Calculated properties

optB88-vdW run on Sb8Te3Se9 (space group Pm) finished: harmonic average of the effective mass of holes over crystal directions = 0.767 m_e
WC run on MoO12W3 (space group #99) (remark: doubtful) finished: me* = 0.23 m_e
GGA-PBEsol run on trigonal F6GeK2 finished: cell parameter a = 5.629 angstrom, unit-cell edge length c = 4.643 angstrom, crystal density = 3.452 g/cm³, mean distance to the closest neighbouring atom = 2.046 angstrom, minimum first-shell distance around F = 1.820 angstrom, maximum first-shell bond length around fluorine = 1.820 angstrom [expt.: a = 5.62, c = 4.65 Å (X-ray diffraction), density 3.32 g/cm³]
PET-OMAD-S (machine-learned potential) run on MoRu11 (space group #155) finished: bulk elastic modulus = 320 GPa
GGA-PBEsol run on beta-BFe (space group #62), +2% (001) biaxial strain finished: electronic density of states near the Fermi level (within about 0.2 eV) = 0.817 states/eV per atom, spin polarization near the Fermi level = -70.76 %, maximum site-projected spin moment = 1.255 μ_B [expt.: unstrained BFe (Pnma): ordered moment 1.1 μB (for Fe, 4 K, magnetisation)]
GGA-PBE run on Br6Cs2TiW (space group #164), using the Cs2TiWI6 cell parameters finished: mean distance to the closest neighbouring atom = 2.942 angstrom, mean Br-site bond distance (CN = 2) = 2.701 angstrom
GGA-PBE run on DyFeSn4Zr (space group #63) finished: cell parameter a = 4.235 angstrom, length of lattice vector b = 35.43 angstrom, unit-cell edge length c = 4.272 angstrom
PBE0 run on WSTe (space group P-3m1), -0.75% biaxial strain in the (0001) plane finished: calculated band gap Eg = 1.3 eV
GGA-PBE run on YLuO3 (space group P3m1), P3m1 order with 33% unlike pairs finished: cell parameter a = 3.637 angstrom, unit-cell edge length c = 17.59 angstrom, crystal density = 7.709 g/cm³, mean distance to the closest neighbouring atom = 2.260 angstrom
PET-OMAD-S (machine-learned potential) run on BScN2 (space group P-4m2) finished: E_f = -0.9 eV per atom
WC run on BrIn2Ni3P (space group #160), +1% (0001) biaxial strain finished: electronic density of states near the Fermi level (within about 0.2 eV) = 0.459 states/eV per atom
HSE06@PBE run on O5Ta2 (space group #139), under 2.5 GPa pressure finished: calculated band gap Eg = 3.5 eV [expt.: O5Ta2 (phase not stated) at ambient pressure: band gap 4.0 eV]